First-principles data

Crystal; Symmetry; Case; Theory; Result; experiment
GaZn2CuS4; I-42m; -; r2SCAN; formation energy -0.84 eV/atom; -
Al2BiLaO6(110); Cmc21; -; r2SCAN; surface energy 1.21 J/m2; -
Bi6CuRh2; Cm; -; r2SCAN; "density 10.94 g/cm³; energy above competing phases 99 meV/atom; cohesive energy 3.22 eV/atom; states at Fermi level 0.47 per eV per atom"; -
ThSc8N9; P-3m1; -; r2SCAN; surface energy of the lowest termination of the easiest face 1.15 J/m²; -
HgMo7Si14N28; P-6; -; the study of doping limits (r²SCAN+rVV10, against HSE06's band edges); "p-type doping limit above the valence-band top -1.28 eV; n-type doping limit below the conduction-band bottom -0.89 eV; higher doping limit -0.89 eV"; -
CdRb2Br2F2; I4/mmm; -; derived from HSE06, and from the study of self-trapping (r²SCAN+rVV10, with the carrier's self-interaction removed), with any spin-orbit correction; calculated band gap, with any spin-orbit shift, less the depth of the self-trapped hole's level 3.02 eV; -
Cs3Ce(PO4)2; P-3m1; -; r²SCAN+U; formation energy -2.85 eV/atom; -
Ti3CN2; Immm; neutral N vacancy, N-rich; r2SCAN; formation energy 2.94 eV; -
InSiAsO6; P-31c; -; HSE06; "calculated least direct gap 4.98 eV; calculated band gap with spin-orbit coupling 4.77 eV; density 5.85 g/cm³; energy above competing phases 35 meV/atom"; -
BiBa3I3; I4132; -; r²SCAN+rVV10; "density 4.79 g/cm³; energy above competing phases 20 meV/atom; cohesive energy 3.72 eV/atom"; -
Al13Ga8Mg2Sr8Li8SiN31; P1; -; r2SCAN; formation energy -1.09 eV/atom; -
Al3BaLiN4; P42/m; -; HSEsol; formation energy -1.26 eV/atom; -
BeBa2O3; C2/m; -; r²SCAN, of the electrons alone, at long wavelengths; "birefringence 0.009; refractive index 1.905"; -
Cd3GeTe4; I-42m; (110) surface; r²SCAN+rVV10; surface energy 0.28 J/m2; -
CaIn2S4 (calcium indium sulfide); R-3m; -; HSE06+D3; calculated band gap 1.65 eV; CaIn2S4 (Fd-3m): optical gap 2.03 eV (powder, direct, hydrothermal microspheres, UV-Vis DRS Tauc plot)
r-boron nitride; -; -; r2SCAN; calculated band gap 4.79 eV; optical gap 5.95 eV (3-layer polytype, 8 K, micro-photoluminescence)